DFT results

We ran mBEEF on Ca2Cu2Ga [Immm] (remark: doubtful: it includes the strain energy of another functional's geometry) and found that its formation energy is -0.31 eV per atom.
When the Au_{Ag} defect (next to 2 Ag, 4 Cu, 2 In and 3 Sn) in Sn2InCu2Ag3 [Pm, No. 6] (site fraction 1/12) is calculated with hybrid DFT (HSE06), the substitution energy is -0.27 eV.
We ran DFT (r2SCAN) on the neutral V_{Sc} defect (site 3 of 3) in ordered Sc0.75In0.125Al0.125N [P-42m, No. 111] (32-site supercell) and found that its mean outward shift of the defect site's first shell of neighbours is 0.324 Å and its largest shift of a host atom is 0.346 Å.
When the (111) surface of L12 TiIr3 [Pm-3m] (4.4 Å film) is calculated with DFT (r2SCAN), the work function is 4.79 eV.
We ran HISS on a thin (11-20)-oriented layer of IrB (thickness ≈ 14 Å, Ru substituted for the outermost Ir) and found that its work function is 4.59 eV.
When CdZn2STe2 [C222] is calculated with hybrid DFT (HSE06), the calculated band gap is 0.66 eV.
We ran optB88-vdW on the Ta2HfGe2 (100) surface [P4/mbm, No. 127] (13.9 Å thin film) and found that its work function is 4.63 eV.
We ran HISS+SOC on CsKO [C2/m] and found that its calculated smallest direct gap is 2.214 eV.
We ran DFT-LDA on the (11-20) surface of BaAuGe [P-6m2] (6.7 Å film) and found that its density of states within about 0.2 eV of the Fermi level is 0.771 states/eV per atom.
We ran r2SCAN+D3(BJ) on the ZnTi8Sb2 (001) surface [C2/m, No. 12] (19.1 Å thin film) (remark: doubtful: it includes the strain energy of another functional's geometry) and found that its surface energy is 1.90 J/m².
We ran hybrid DFT (HSE06) on the (110) surface of Fe3Al2B2 [Cmmm] (11.4 Å film) and found that its magnetic moment is 0.77 μB per atom.
We ran DFT (r2SCAN) on the ScTe (11-20) surface [P63/mmc, No. 194] (10.2 Å thin film) and found that its work function is 3.31 eV.
We ran DFT (r2SCAN) on AlGa4BAs4Sb2 [Cm, No. 8] and found that its electron effective mass is 0.07 electron masses.
We ran r2SCAN-L on the Bi_{Ta} defect (site 3 of 4) in MoTa4Se10 [Cm, No. 8] (site fraction 1/12) and found that its density of states within about 0.4 eV of the Fermi level is 0.497 states/eV per atom.
We ran r2SCAN+rVV10 on the AlAgCo2 (11-20) surface [P-6m2, No. 187] (4.0 Å thin film) and found that its magnetic moment is 0.90 μB per atom.
We ran DFT (r2SCAN) on Pt2RhTi3 [P4/mmm, No. 123] and found that its volume is 15.1 Å³ per atom.
When the neutral Ni_{Ge} defect (site 1 of 3) in Ni12Pd2Ge7 [P-6, No. 174] (pure-element reservoirs, 42-atom supercell) is calculated with r2SCAN+rVV10, the formation energy is 2.05 eV.
We ran DFT (PBEsol) on the (100) surface of Sr3PdP4 [Immm] (11.5 Å film) and found that its surface energy is 1.00 J/m².
When Mg2PbBa3F12 [Amm2, No. 38] is calculated with DFT (PBEsol), the energy of mixing from Ba2MgF6 and Pb2MgF6 in the I4/mmm structure is -15.59 meV/atom and the hole mass (harmonic mean over directions) is 1.953 m_e.
When vanadium incorporated on the molybdenum sublattice in CoRuMo2Ta4 [R-3m, No. 166] (site fraction 1/8) is calculated with DFT (r2SCAN) (remark: doubtful), the substitution energy is 0.42 eV.
We ran DFT (r2SCAN) on Ga2ZnAu2La [P-3m1, No. 164] and found that its lattice constant a is 4.396 Å, its lattice constant c is 7.173 Å, its density is 10.20 g/cm³, its mean distance to the nearest neighbour is 2.717 Å and its shortest distance between two atoms is 2.566 Å.
When the KRb2At3 (11-20) surface [P-3m1, No. 164] (5.2 Å thin film) is calculated with hybrid DFT (HSE06), the calculated band gap is 3.98 eV.
Measurements on Sn2Nb (Fddd) find a volume of 22.19 Å³/atom (diffraction). We ran SG4 on Sn2Nb [Fddd, No. 70] and found that its volume is 21.8 Å³ per atom.
When Fe substituting for Hg in HgTe [P3221] (1 in 12) is calculated with PBEsol+DMFT, the largest lasting moment of a d shell in the paramagnet is 3.891 μB and the largest instantaneous moment of a d shell is 3.918 μB.
We ran r2SCAN+SOC on TlKS [P21/m, No. 11] and found that its formation energy is -0.87 eV per atom.
We ran SCAN+rVV10 on a neutral Sc vacancy in ScGaAl2N4 [Cmmm] (32-atom cell) and found that its net spin moment of the cell is 2.953 μB and its largest spin moment on one atom is 0.347 μB.
When the neutral V_{Zr} defect (site 2 of 2) in CrTi2Zr2N5 [I4mm, No. 107] (50-site supercell) is calculated with DFT (r2SCAN) (remark: not the ground state; doubtful), the net spin moment of the cell is 14.83 μB.
When the neutral V_{Si} defect (next to 1 Mo, 5 Si and 4 Ti) in Mo2WTiSi8 [P4/mmm, No. 123] (pure-element reservoirs, 48-atom supercell) is calculated with DFT (r2SCAN), the formation energy is 2.39 eV.
When the neutral V_{Te} defect (site 2 of 4) in Cd2MgSeTe2 [Cm, No. 8] (36-site supercell) is calculated with hybrid DFT (HSE06), the mean outward shift of the defect site's first shell of neighbours is -0.343 Å and the largest shift of a host atom is 0.765 Å.
When vanadium incorporated on the nickel sublattice in NiPt2Fe [P4/mmm, No. 123] (site fraction 1/8) is calculated with DFT (PBEsol) (remark: doubtful), the density of states within about 0.4 eV of the Fermi level is 0.950 states/eV per atom, the spin polarisation near the Fermi level is -50.59 %, the net spin moment of the cell is 33.82 μB and the largest spin moment on one atom is 3.151 μB.
We ran DFT (r2SCAN) on InAu5Ca4 [P4/mmm, No. 123] and found that its formation energy is -0.72 eV per atom.
We ran DFT (r2SCAN) on the neutral V_{O} defect (site 3 of 4) in FeLiSiO4 [Pc, No. 7] (28-site supercell) and found that its largest spin moment on one atom is 3.900 μB.